Task: estimate the r2SCAN+rVV10 result for the (001) surface of monoclinic Au2 Bi1 In1 Sn1 (C2/m, No. 12) (8.1 Å thick).
Answer: WF 4.18 eV

Task: estimate the PBEsol+DMFT result for germanium substituting for aluminum in Mn2AlB2 MAB phase (on 1 of 5 sublattice sites).
Answer: max. long-lived d moment (PM state) 0.480 μ_B and largest unscreened (instantaneous) d-shell local moment 1.877 μ_B

Q: What does r2SCAN+rVV10 give for the (001) surface of cubic Ga2 N1 Ti3 (P4_132, No. 213) (8.5 Å thick)?
A: The electronic DOS in a window of about ±0.2 eV centered on the Fermi energy is 0.642 states/eV per atom.

In the lab, CoPt (P4/mmm) shows an ordered moment of 1.7 μB (for Co, on a powder).
Q: What does BLYP give for L10 CoPt (P4/mmm, No. 123)?
A: The electronic DOS in a window of about ±0.4 eV centered on the Fermi energy is 1.193 states/eV per atom, the spin polarisation in the vicinity of the Fermi level is -56.96 % and the maximum site-projected spin moment is 1.828 μ_B.

Q: What does LAK give for Ag substituting for Mg (site 2 of 5) in Mg15Sb (P-6m2) (1 in 45)?
A: The electronic DOS in a window of about ±0.4 eV centered on the Fermi energy is 0.348 states/eV per atom.

Q: What does HSE06+D3 give for trigonal Cl6 Li2 Te1 (P-31m, No. 162)?
A: The unit-cell parameter a is 6.415 Å, the c-axis length is 6.057 Å, the D_calc is 2.724 g/cm^3, the average nearest-neighbor distance ⟨dNN⟩ is 2.545 Å and the mean interlayer spacing ⟨d⟩ is 6.057 Å.

Task: estimate the EAM (force field) result for triclinic Ag2 Au4 Pd5 (P-1, No. 2) (remark: without LO-TO splitting).
Answer: highest-frequency Γ mode without LO–TO splitting 179 1/cm

Task: estimate the GGA-PBEsol result for tetragonal In1 Rh2 Si1 (P4/mmm, No. 123).
Answer: electronic DOS in a window of about ±0.4 eV centered on the Fermi energy 0.337 states/eV per atom